DFT results

Q: What does r2SCAN give for β-AlH<sub>3</sub>?
A: The formation energy is -0.05 eV per atom.
As measured, it has a formation enthalpy of -8.001 kJ/mol (powder, DSC).

Q: What does LDA give for the (010) surface of W3Ge2Si4 (C2/m) (6.8 Å film)?
A: The density of states within about 0.2 eV of the Fermi level is 0.706 states/eV per atom.

Task: estimate the LDA result for the WSiGe(0001) surface (No. 153) (11.1 Å slab) (remark: doubtful: it includes the strain energy of another functional's geometry).
Answer: surface energy 1.83 J/m²

Q: What does PBEsol give for the B3 ZnO(110) surface (11.3 Å slab)?
A: The ionization potential is 6.02 eV.
Measurements on ZnO (P63mc) find an ionisation energy of 7.4 eV.

Task: estimate the PBEsol result for a 2D slab of BiSbSe<sub>2</sub>Te (No. 160) (3-layer stack).
Answer: ionization potential 5.26 eV

Task: estimate the CHGNet 0.3.0+D3(BJ) (machine-learned potential) result for the (001) surface of pyrite-type CdS2 (Pa-3) (15.7 Å film).
Answer: surface energy 0.38 J/m²

Q: What does MACE-MPA-0 (machine-learned potential) give for Mo<sub>10</sub>TiTa (No. 139)?
A: The shear modulus (Hill average) is 102.7 GPa, the Young's modulus (Hill average) is 274.9 GPa, the highest zone-centre vibration of the computed cell is 252.3 cm⁻¹ and the energy of mixing from TiMo5 and TaMo5 in the P4/mmm structure is -3.279 meV/atom.

Q: What does r2SCAN give for cubic BaF2 (Fm-3m)?
A: The computed band gap is 7.19 eV.
Measurements on it find a band gap of 10.59 eV (fluorite, low temperature).

Q: What does PET-MAD-S 1.6 (machine-learned potential) give for In<sub>4</sub>As<sub>2</sub>PSb (No. 111)?
A: The longitudinal speed of sound in a polycrystal is 3.982 km/s, the transverse speed of sound in a polycrystal is 2.093 km/s and the elastic Debye temperature is 226.2 K.

Task: estimate the MS2 result for the Al<sub>2</sub>GaP<sub>3</sub>(11-20) surface (No. 156) (3.9 Å slab).
Answer: electron affinity 3.71 eV

Q: What does PBE+D3(BJ) give for As<sub>Se</sub> (1-fold site) in AgP<sub>2</sub>BiSe<sub>6</sub> (No. 148) (1/24 substitution)?
A: The computed widest gap near the Fermi level is 0.680 eV and the computed gap between filled and empty levels is 0.000 eV.
Experimentally, AgP2BiSe6 (R-3) has a band gap of 1.6 eV (an indirect gap, at 20 K, by optical transmission, on a thin flake).

Q: What does vdW-DF-cx give for a 2D slab of VLuS<sub>6</sub> (No. 6) (number of layers: 1) (remark: doubtful: it includes the strain energy of another functional's geometry)?
A: The formation energy is -0.98 eV per atom.

Task: estimate the PBEsol result for neutral V<sub>O</sub> in FeCdO<sub>2</sub> (No. 166) (28-atom supercell, referenced to the pure elements) (remark: doubtful: it includes the strain energy of another functional's geometry).
Answer: formation energy 3.23 eV

Q: What does vdW-DF-cx give for Ti<sub>Nb</sub> in NbLuSe<sub>4</sub> (No. 187) (doped at 1 in 4, biaxially strained by -1% in the (0001) plane)?
A: The density of states within about 0.4 eV of the Fermi level is 0.749 states/eV per atom and the largest spin moment on one atom is 0.001 μB.

Task: estimate the r2SCAN result for Ti<sub>2</sub>ZrHfN<sub>4</sub> (No. 119).
Answer: density of states within about 0.4 eV of the Fermi level 0.409 states/eV per atom

Q: What does LDA give for a 2D slab of NbSSe (No. 160) (3-layer stack)?
A: The density of states within about 0.2 eV of the Fermi level is 0.894 states/eV per atom.